Benchmark for BaGa4Se7 (Pc)

### Young's modulus
| source | value | notes |
|---|---|---|
| r2SCAN | 39 GPa | calculated |
| r2SCAN+rVV10 | 45 GPa | calculated |
| measured | 57.6 GPa | single crystal, 289.85 K, nanoindentation |

### Band gap
| source | value | notes |
|---|---|---|
| LDA | 1.56 eV | calculated |
| B3LYP | 2.58 eV | calculated |
| HLE17, on the r2SCAN+rVV10 structure | 2.15 eV | calculated |
| HSE06 | 2.57 eV | calculated |
| r2SCAN0 | 3.57 eV | calculated |
| PBE0, on the r2SCAN+rVV10 structure | 3.25 eV | calculated |
| GLLB-SC, on the r2SCAN+rVV10 structure | 2.81 eV | calculated |
| PBE | 1.49 eV | calculated |
| SCAN | 2.00 eV | calculated |
| PBEsol | 1.56 eV | calculated |
| PBE0 | 3.21 eV | calculated |
| revPBE+D3 | 1.71 eV | calculated |
| mBJ, on the r2SCAN+rVV10 structure | 2.60 eV | calculated |
| MS2 | 2.03 eV | calculated |
| measured | 2.91 eV | 80 K |
| measured | 2.64 eV | - |
| measured | 2.73 eV | - |

### Volume
| source | value | notes |
|---|---|---|
| optB88-vdW | 27.02 Å³/atom | calculated |
| B3LYP | 29.09 Å³/atom | calculated |
| HSE06+D3 | 25.26 Å³/atom | calculated |
| PBE | 27.85 Å³/atom | calculated |
| revPBE | 29.21 Å³/atom | calculated |
| LDA | 24.84 Å³/atom | calculated |
| revTPSS | 26.65 Å³/atom | calculated |
| PBEsol | 25.89 Å³/atom | calculated |
| r2SCAN | 26.91 Å³/atom | calculated |
| LAK | 28.16 Å³/atom | calculated |
| PBE0 | 27.16 Å³/atom | calculated |
| optB86b-vdW | 26.47 Å³/atom | calculated |
| rVV10 | 27.48 Å³/atom | calculated |
| vdW-DF2 | 29.86 Å³/atom | calculated |
| measured | 26.01 Å³/atom | 93 K, diffraction |